Task: estimate the DFT-HSE06 result for Pt$_2$CoPdNi$_4$Si$_4$ (Amm2).
Answer: E$_{form}$ -0.64 eV atom⁻¹

Task: estimate the GAM result for K2AgCl (Cmcm).
Answer: E$_{form}$ -0.90 eV atom⁻¹

Q: What does WC give for Ba$_2$CdSb$_2$ (Cmc2$_1$)?
A: The E$_{form}$ is -0.94 eV atom⁻¹.

Task: estimate the DFT-r2SCAN result for In$_2$B$_2$Al$_3$Sb$_7$ (R3m).
Answer: mass density 5.035 g/cm³, ⟨d$_{NN}$⟩ 2.543 Å, cell parameter a 4.270 Å, lattice constant c 74.23 Å and average distance from the Sb site to the atoms in its nearest-neighbour shell 2.617 Å

Q: What does HSEsol give for TiAu$_4$ (I4/m) (remark: doubtful: the average over energy may be far from the value at the Fermi level itself, and can even change the other way)?
A: The electronic density of states near the Fermi level (within about 0.2 eV) is 0.348 states/eV per atom.

Task: estimate the rVV10 result for C$_6$H$_2$Cl$_2$O$_4$ (P2$_1$/c).
Answer: volume 12.1 Å³/atom
In the lab, it shows a volume of 12.31 Å³/atom (100 K, diffraction).

Q: What does DFT-PBEsol give for Ta2CoMo6 (C2/m)?
A: The magnetic moment is 0.18 μB/atom.

Task: estimate the DFT-PBEsol result for LuTaN$_2$O (P2$_1$/c).
Answer: electron effective mass 0.71 mₑ

Q: What does GW (G₀W₀@r2SCAN) give for In7P3As3Sb (Imm2) (+2.25% shear strain between [100] and [001])?
A: The calculated band-gap energy is 0.43 eV.

Task: estimate the DFT-HSE06 result for La4Al3 (R-3).
Answer: calculated band-gap energy 0.00 eV

Task: estimate the PET-OMat-S (machine-learned potential) result for VB$_4$ (Immm).
Answer: E$_{form}$ -0.30 eV atom⁻¹

Task: estimate the DFT-r2SCAN result for GaAl$_2$C (P6$_3$/mmc).
Answer: compression modulus 116 GPa